Computed values

According to AM05, a (11-20)-oriented surface of CdZnSe2 (cadmium zinc selenide) (#160) (4.1 Å slab) has a conduction band minimum below the vacuum level of 3.4 eV.
At the DFT (LDA) level, a boron-for-silicon substitution (B_Si) in SiO2 (#182) (1 of 12 replaced) shows a total spin magnetic moment of the cell of 1 μ_B and a maximum atom-resolved spin moment of 0.161 μ_B.
At the HSE06@PBE level, a sheet of Si3C5 (Cm) (1 layer) (remark: doubtful: the k-points may have missed a band edge, or a crossing of bands) shows an ionization energy of 5.4 eV.
At the MACE-MPA-0 (machine-learned potential) level, Sn2SbCl (#166) shows a mean atomic volume of 31 Å³/atom.
At the DFT (PBEsol) level, a neutral vacancy on the magnesium sublattice (V_Mg) (site 2 of 2) in Mg3Zn2O5 (magnesium zinc oxide) (#166) (40-atom supercell) shows a mean outward displacement of first-shell atoms from the defect site of 0.116 Å and a largest displacement magnitude among host-lattice atoms of 0.116 Å.
When bulk SnSe (B29, Pnma) is measured, the band gap is 0.88 eV. According to hybrid DFT (HSE06), the (001) surface of rock-salt SnSe (Fm-3m) (11.9 Å film) has a calculated Eg of 0.6 eV.
At the optB86b-vdW level, Ru2PtNi intermetallic (#47) shows a N(E) within ~0.2 eV of EF of 1.461 states/eV per atom and an avg. Fermi velocity vF of 2.900 10⁵ m/s.
According to vdW-DF, HfSn2SiO8 (#5) has a ΔEf of -2.2 eV/atom.
In experiments on NiSi (Pnma), the work function is 4.84 eV (approximate value). At the DFT (PBE) level, the (001) surface of MnP-type NiSi (Pnma) (11.2 Å film) shows a work function of 4.5 eV.
Measurements on ZnSe0.5Te0.5 (alloy, F-43m) find a band gap of 2.3 eV. At the HSE06@PBE level, Zn2SeTe (#31) shows a calculated Eg of 1.7 eV.
According to DFT (PBEsol), a (110)-oriented surface of LuNiP (lutetium nickel phosphide) (#216) (4.1 Å slab) has an average distance from each atom to its closest neighbor of 2.374 Å, a film thickness measured between the outermost atomic centers of 2.470 Å and a shortest nearest-neighbor distance of 2.346 Å.
Experimentally, WS2 (R3m) has an electron affinity of 3.62 eV (film, 1 layer, inverse photoemission with UPS). At the hybrid DFT (HSE06) level, a freestanding sheet of tungstenite (WS2) (#194) (3-layer) shows a conduction band minimum below the vacuum level of 3.8 eV.
According to DFT (LDA), Sr2ZrMnO6 (strontium zirconium manganese oxide) (#123) (remark: doubtful) has a N(E) within ~0.4 eV of EF of 0.164 states/eV per atom and a spin polarisation near the Fermi level of 85.75 %.
At the LDA (VWN) level, 1T-SnS2 shows an electron effective mass m* of 0.36 m₀.
At the DFT (PBEsol) level, the (100) surface of LaAuAl3 (I4mm) (8.7 Å film) shows an average distance from each atom to its closest neighbor of 2.694 Å, a film thickness measured between the outermost atomic centers of 6.793 Å and a shortest nearest-neighbor distance of 2.483 Å.
According to DFT (PBE), a (10-10)-oriented surface of WN (tungsten nitride) (#186) (7.5 Å slab) has a N(E) within ~0.4 eV of EF of 0.563 states/eV per atom.
At the DFT (PBE) level, a fluorine-for-oxygen substitution (F_O) (next to 2 Ti) in Ba3TaTi2O9 (barium tantalum titanium oxide) (#164) (1 of 18 replaced) shows a N(E) within ~0.4 eV of EF of 0.268 states/eV per atom.
At the DFT (r2SCAN) level, TaMoSSe3 (#156) shows a N(E) within ~0.4 eV of EF of 0.336 states/eV per atom.
According to DFT (PBEsol), O substituting for N (next to 1 C, 3 Hf, 1 N and 3 Zr) in HfZr3CN3 (P3m1) (8.33% O) has a N(E) within ~0.4 eV of EF of 0.252 states/eV per atom.
At the DFT (PBEsol) level, CdZn3Te4 (cadmium zinc telluride) (#6) shows a mean atomic volume of 29 Å³/atom.
At the RPBE level, a (100)-oriented surface of TiAl2 intermetallic (#65) (7.9 Å slab) (remark: doubtful: it includes the strain energy of another functional's geometry) shows a surface energy σ of 1.6 J/m^2.
At the DFT (r2SCAN) level, a hexagonal Ag2O(11-20) slab (#164) (4.6 Å slab) shows a surface energy σ of 1.1 J/m^2.
At the PBE+D3(BJ) level, a neutral vacancy on the antimony sublattice (V_Sb) (site 1 of 4) in Sb4SeTe5 (#1) (30-atom supercell) shows a mean outward displacement of first-shell atoms from the defect site of -0.047 Å and a largest displacement magnitude among host-lattice atoms of 0.238 Å.
At the MACE-MPA-0 (machine-learned potential) level, neutral indium on the aluminum site (In_Al) (next to 2 As and 2 Sb) in In3Al2As2Sb3 (#44) (pure-element reservoirs, 30-atom supercell) shows a formation energy E_f of 0.2 eV.